Simulation summary

HSE predicts that TiNb3Ga4 (Pmm2, No. 25) (+1% biaxial strain in the (001) plane) has a theoretical band-gap energy of 0.00 eV.
r²SCAN predicts that VAl2Fe (I-4m2, No. 119) (remark: doubtful) has a theoretical band-gap energy of 0.00 eV.
GGA-PBEsol gives CdHg3Te4 (I-42m, No. 121) a theoretical band-gap energy of 0.00 eV.
rev-vdW-DF2 predicts that Sb6S2Te7 (C2/m, No. 12) has a theoretical band-gap energy of 0.00 eV.
HSE gives MnSi (manganese monosilicide) (Pm-3m, No. 221) a theoretical band-gap energy of 0.00 eV. Experimentally, MnSi (P213) has a band gap of 0 eV (a metal, no gap).
r²SCAN predicts that Ti5Pd (P4/mmm) (+1.6% uniaxial strain along [001]) has a theoretical band-gap energy of 0.00 eV.
r2SCAN+rVV10 predicts that C2H6Cl5TaTe (Cmc21) has a theoretical band-gap energy of 2.04 eV.
HSE12 predicts that Zr3TiO8 (P-43m, No. 215) has a theoretical band-gap energy of 5.74 eV.
N12 predicts that Pd6AlSb (P4/mmm, No. 123) has a theoretical band-gap energy of 0.00 eV.
TASK predicts that Ca3Cr2O7 (I4/mmm) (remark: not the ground state) has a theoretical band-gap energy of 0.00 eV.
r2SCANh predicts that C14H8Hg2I4S6 (P-1, No. 2) (+1.5% biaxial strain in the (001) plane) has a theoretical band-gap energy of 2.67 eV.
OFR2 gives monoclinic Cu2SiS3 (+5.4% shear strain between [100] and [010]) a theoretical band-gap energy of 1.27 eV. In the lab, unstrained Cu2SiS3 (Cc) shows a band gap of 2.56 eV (powder).
r²SCAN predicts that Cd2Hg3ZnS6 (P3m1, No. 156) has a theoretical band-gap energy of 0.60 eV.
TM predicts that C13H6Te12 (P-1, No. 2) has a theoretical band-gap energy of 0.00 eV.
LAK gives Rh3Zn2Sb (P-3m1) a theoretical band-gap energy of 0.00 eV.
HSE predicts that Cu3AsS3Se (Cm) (-1.5% biaxial strain in the (010) plane) (remark: doubtful) has a theoretical band-gap energy of 0.54 eV.
AM05 gives B2 rhodium aluminide (+1.5% biaxial strain in the (001) plane) a theoretical band-gap energy of 0.00 eV.
vdW-DF2 gives chalcopyrite cadmium silicon arsenide (I-42d, No. 122) a theoretical band-gap energy of 0.43 eV. In the lab, it shows a band gap of 1.6 eV.
HSE12s predicts that RuPt6Ni (P4/mmm, No. 123) has a theoretical band-gap energy of 0.00 eV.
PBEsol0 gives NaIn4I5 (R-3m, No. 166) a theoretical band-gap energy of 2.24 eV.
HSE06@PBE predicts that Ga3AlN4 (P3m1, No. 156) (+1.6% uniaxial strain along [0001], other dimensions held) has a theoretical band-gap energy of 3.39 eV. In the lab, Al0.25Ga0.75N (alloy) shows an optical gap of 4.2 eV (film, nanostructure, 10 K, approximate absorption edge, waveguide layer in GaN quantum dot heterostructure, photoluminescence excitation).
WC predicts that PdIn (P6/mmm, No. 191) has a theoretical band-gap energy of 0.00 eV. Experiment gives PdIn (B2, Pm-3m) a band gap of 0 eV (a metal, no gap).
DD-r2SCANH predicts that C6H10N2O4 (Ibam, No. 72) (at 6 GPa) has a theoretical band-gap energy of 3.19 eV.
GGA-PBEsol predicts that beta-MnO2 (P42/mnm) has a theoretical band-gap energy of 0.00 eV. In experiments on MnO2 (P42/mnm), the band gap is 0.26 eV (β).
GW (G0W0 from HSE06) predicts that ZrAs2O6F2 (P-3m1, No. 164) (+2.4% uniaxial strain along [0001], other dimensions held) has a theoretical band-gap energy of 7.46 eV.
TASK predicts that In4Al3Sb4As3 (Imm2, No. 44) has a theoretical band-gap energy of 1.06 eV.
vdW-DF3-opt1 gives MgCd3SSe3 (P3m1, No. 156) a theoretical band-gap energy of 0.84 eV.
HSE06+D3(BJ) gives C24H12Cl6 (P-1) a theoretical band-gap energy of 2.11 eV.
HSEsol gives Cr6InP (Pm-3, No. 200) (on the lattice of Cr6AlP) a theoretical band-gap energy of 0.00 eV.
PBE0-1/3 predicts that antiperovskite Ba3SnO (Pm-3m, No. 221) (+1.2% biaxial strain in the (110) plane) (remark: doubtful: the k-mesh, or the interpolation on it, may be too coarse) has a theoretical band-gap energy of 0.64 eV.
r2SCAN+rVV10 predicts that Cr2B (Fddd) (+3.6% biaxial strain in the (001) plane) has a theoretical band-gap energy of 0.00 eV. Experimentally, unstrained Cr2B (Fddd) has a band gap of 0 eV (a metal, no gap).
GGA-PBEsol gives Al4Ru2CoCu (Amm2, No. 38) a theoretical band-gap energy of 0.00 eV.